| compound | symmetry | theory | remark | result | lab value |
|---|---|---|---|---|---|
| orthorhombic ZnGeN2 | - | HSE06 | - | formation energy per atom -0.26 eV per atom | - |
| A15 Cr3Ga | - | vdW-DF-cx | - | spin contribution to the Cr magnetic moment 0.00 μB | - |
| Heusler Ni2MnIn | - | revTPSS | - | formation energy per atom -0.13 eV per atom | formation enthalpy -98 kJ/mol (give or take 0.021, by direct reaction calorimetry) |
| magnetoplumbite-type BaFe12O19 | - | r2SCAN | - | volume 10.8 Å3/atom | volume 10.55 Å³/atom (diffraction) |
| rutile SnO2 | P4_2/mnm | optB88-vdW | - | C33 383 GPa; C44 87.2 GPa; C66 186 GPa | C33 449 GPa (single crystal, ultrasonic pulse superposition), C44 103.1 GPa (single crystal, 300 K), C66 207.4 GPa (cassiterite (rutile structure), 298 K) |
| orthorhombic Ag2CrO4 | - | B3LYP | - | calculated band gap 3.26 eV | band gap 1.76 eV (orthorhombic, powder, UV-vis diffuse reflectance) |
| cubic Laves phase GdAl2 | - | vdW-DF-cx | - | formation energy per atom -0.55 eV per atom | - |
| RhGa3 | P42/mnm | r2SCAN | - | formation energy per atom -0.43 eV per atom | formation enthalpy -179.6 kJ/mol (powder, high-temperature direct synthesis calorimetry) |
| β-NaFeO2 | - | r2SCAN+D4 | in its own antiferromagnetic order | total magnetic moment per atom 0.00 μB per atom | NaFeO2 (R-3m): saturation moment per atom 1.25 μB (in a saturating field, pulsed-field magnetization to 25 T) |
| cubic double perovskite Ba2MgWO6 | - | BEEF-vdW | - | volume 13.8 Å3/atom | volume 13.35 Å³/atom (diffraction) |
| ZrSnS3 | Pnma | r2SCAN+rVV10, corrected for spin-orbit coupling | - | formation energy per atom -1.30 eV per atom | - |
| perovskite CsCaCl3 | - | HSE06 | - | calculated smallest direct band-gap energy Eg,dir 6.91 eV | - |
| BaLa2In2S7 | Pbam | LAK | - | lattice constant a 11.842 Å; b-axis length 12.704 Å; lattice parameter c 4.125 Å | - |
| Ti2CS | P63/mmc | optB88-vdW | - | lattice constant a 3.207 Å; lattice parameter c 11.249 Å | a = 3.204, c = 11.211 Å (hexagonal 211 MAX phase, ceramic) |
| BaFe2Se3 | Pnma | rVV10 | - | volume 24.5 Å3/atom | volume 25.21 Å³/atom (300 K, diffraction) |
| alpha-Ta2C | P-3m1 | r2SCANh | - | volume 13.7 Å3/atom | volume 13.77 Å³/atom (293 K, diffraction) |